According to r2SCAN+D4, sodium iodide (No. 194) has a formation energy of -1.60 eV/atom. Measurements on NaI (Fm-3m) find a formation enthalpy of -287.8 kJ/mol (298 K). At the r²SCAN level, B$_{6}$N$_{5}$Sb (No. 8) shows a formation energy of -0.46 eV/atom. According to GGA-PBEsol, CuNi$_{2}$O$_{3}$ (No. 139) (remark: doubtful: it includes the strain energy of another functional's geometry) has a formation energy of -0.66 eV/atom. At the GGA-PBEsol level, TiPdSi$_{2}$ (No. 31) shows a formation energy of -0.61 eV/atom. According to r²SCAN, MoNbS2Se2 (P-6m2) (remark: doubtful: it includes the strain energy of another functional's geometry) has a formation energy of -0.97 eV/atom. According to rVV10, tin carbide (No. 156) has a formation energy of 1.19 eV/atom. At the GGA-PBEsol level, TaZrSi$_{2}$ (No. 26) (remark: doubtful: it includes the strain energy of another functional's geometry) shows a formation energy of -0.75 eV/atom. At the GGA-PBE level, PbBi$_{2}$Te$_{4}$ (No. 119) shows a formation energy of -0.16 eV/atom. In experiments on PbBi2Te4 (R-3m), the formation enthalpy is -168.5 kJ/mol (298 K). According to MACE-MPA-0 (machine-learned potential), titanium monosulfide (No. 186) has a formation energy of -0.98 eV/atom. In the lab, TiS (P63/mmc) shows a formation enthalpy of -269.8 kJ/mol (thermochemical tables of Kubaschewski et al.). According to PET-MAD-S 1.6 (machine-learned potential), Hf2Ta3C5 (C2/m) has a formation energy of -0.91 eV/atom. According to MACE-MPA-0+D3(BJ) (machine-learned potential), BiAlO$_{3}$ (No. 155) has a formation energy of -2.12 eV/atom. According to r²SCAN, PtPd$_{2}$NiSi$_{2}$ (No. 115) (remark: doubtful: it includes the strain energy of another functional's geometry) has a formation energy of -0.57 eV/atom. According to PET-OMat-S (machine-learned potential), CdZnSSe (No. 187) (remark: doubtful: it includes the strain energy of another functional's geometry) has a formation energy of -0.46 eV/atom. At the r²SCAN level, Sn$_{2}$Te$_{2}$SeS (No. 6) shows a formation energy of -0.24 eV/atom. At the optB86b-vdW level, GeZrCSn (No. 160) (remark: doubtful: it includes the strain energy of another functional's geometry) shows a formation energy of 0.17 eV/atom. At the r²SCAN level, Ag3CuNi2Sn2 (Pm) shows a formation energy of 0.09 eV/atom. According to GGA-PBEsol, Al$_{9}$PtNi$_{2}$ (No. 123) has a formation energy of -0.30 eV/atom. According to GGA-PBEsol, MgBeO$_{2}$ (No. 156) has a formation energy of -2.59 eV/atom. At the DFT-LDA level, Sr$_{2}$FeI$_{6}$ (No. 225) shows a formation energy of -1.31 eV/atom. At the RPBE level, W$_{6}$PtAl (No. 200) (remark: doubtful: it includes the strain energy of another functional's geometry) shows a formation energy of -0.04 eV/atom. According to GGA-PBEsol, ordered NbAs$_{0.125}$P$_{0.875}$ (No. 5) (remark: doubtful: it includes the strain energy of another functional's geometry) has a formation energy of -1.03 eV/atom. According to PET-OMAD-S (machine-learned potential), GaAlBN$_{3}$ (No. 156) has a formation energy of -0.84 eV/atom. According to PBE+U, RbBiV$_{2}$O$_{7}$ (No. 26) has a formation energy of -2.20 eV/atom. At the r²SCAN level, Zr$_{3}$Ti$_{3}$C$_{2}$N$_{4}$ (No. 8) shows a formation energy of -1.65 eV/atom. According to GGA-PBEsol, TiSi$_{3}$O$_{8}$ (No. 166) (R-3m order with 50% unlike pairs) has a formation energy of -2.90 eV/atom. At the LAK level, SnCO$_{4}$ (No. 9) (remark: doubtful: it includes the strain energy of another functional's geometry) shows a formation energy of -1.36 eV/atom. At the WC level, ordered MoSe$_{0.25}$Te$_{1.75}$ (No. 6) (remark: doubtful: it includes the strain energy of another functional's geometry) shows a formation energy of -0.34 eV/atom. According to GGA-PBE, Lu$_{3}$Pt$_{2}$NiBi$_{3}$ (No. 44) has a formation energy of -0.82 eV/atom. According to GGA-PBE, Pr$_{2}$Cr$_{5}$Co$_{6}$Ni$_{6}$ (No. 166) has a formation energy of 0.00 eV/atom. According to GGA-PBE, ordered SnS$_{1.5}$Te$_{0.5}$ (No. 156) (remark: doubtful: it includes the strain energy of another functional's geometry) has a formation energy of 0.01 eV/atom. At the GGA-PBE level, Tb$_{2}$Fe$_{17}$C$_{3}$ (No. 166) shows a formation energy of -0.08 eV/atom. According to r2SCAN+SOC, InGaAlP$_{3}$ (No. 21) (remark: doubtful: it includes the strain energy of another functional's geometry) has a formation energy of -0.53 eV/atom.